formula & space group & functional & remark & volume [Å³/atom] & experiment \\
\hline
Ba3Zn4Ge2 & C2/m & DFT-r2SCAN & - & 27.9 & - \\
thallium fluoride (TlF) & Pbcm & r2SCAN+rVV10 & - & 20.4 & volume = 21.68 Å³/atom (diffraction) \\
heterogenite (HCoO₂) & R3̄m & r2SCAN+rVV10 & - & 7.5 & HCoO2 (P63/mmc): volume = 7.77 Å³/atom (diffraction) \\
TaPtSi & Pnma & vdW-DF3-opt1 & - & 15.1 & - \\
MgSc3Fe2 & P4/mmm & SevenNet-0 (machine-learned potential) & - & 18.1 & - \\
Ni₅Pt₄Fe₂Mn₂ & Cm & PET-OMat-S (machine-learned potential) & - & 13.0 & - \\
BiSb₃Te₆ & Pm & DFT (LDA) & - & 32.2 & - \\
Al5P3As2 & C2 & DFT-PBEsol & - & 21.5 & - \\
ordered K₀.₆Na₀.₄I & Immm & DFT-PBEsol & - & 38.9 & - \\
Pd₄Ni₂CoSb & P4/mmm & DFT-PBEsol & - & 13.7 & - \\
ordered Hf₀.₇₅Ti₀.₂₅Au & Fmm2 & DFT-HSE06 & - & 18.9 & - \\
chalcopyrite cadmium tin arsenide & I4̄2d & rev-vdW-DF2 & - & 29.6 & - \\
In₆Au₂AgNi₃Pd₃ & R3 & DFT-HSE06 & - & 18.1 & - \\
SrRh2As2 & I4/mmm & SevenNet-l3i5 (machine-learned potential) & - & 20.4 & - \\
Cu₄Y₃Si₂Ge₂ & Cm & SevenNet-0 (machine-learned potential) & - & 17.4 & - \\
In₃Cd₃Pd₂ & Amm2 & N12 & doubtful: it relaxed to a cell whose proportions differ from the given one's by over 8% & 20.1 & - \\
Sn₂Al₃RhLa₃ & P6̄2m & DFT-PBEsol & - & 23.9 & - \\
Al₂Ga₃InN₆ & P31m & DFT-HSE06 & - & 11.6 & - \\
Co2Pd & P-62m & DFT-r2SCAN & - & 12.4 & - \\
CaP₄ & P2₁/c & PET-OMAD-S+D3(BJ) (machine-learned potential) & - & 21.5 & - \\
Fe5IrCo8 & Amm2 & DFT-PBEsol & - & 11.0 & - \\
Al₂Ni₃Ta & P4/mmm & DFT-HSE06 & - & 12.5 & - \\
dibarium silicide (Ba₂Si) & Pnma & vdW-DF3-opt1 & - & 36.5 & - \\
Pd6AlSn2 & P-62m & DFT-r2SCAN & - & 16.3 & - \\
RuCrV₆ & P4/mmm & DFT-r2SCAN & - & 12.9 & - \\
YLaSr₂O₈ & Cm & DFT-HSE06 & - & 16.0 & - \\
AlPdMg₄ & I422 & DFT-PBEsol & - & 19.4 & - \\
Pt2AgSe3 & P-3m1 & PET-OMat-S+D3(BJ) (machine-learned potential) & - & 19.9 & - \\
Hf3Zr6N & Cmc21 & DFT-PBEsol & - & 20.4 & - \\
Al₄Rh₂Ir & Cmmm & OFR2 & - & 14.6 & - \\
CrP2 & C2/m & DFT-PBEsol & - & 12.2 & - \\
GaNi₂V & P4/mmm & PET-OMat-S (machine-learned potential) & - & 12.1 & GaNi2V (Fm-3m): volume = 12.23 Å³/atom (diffraction) \\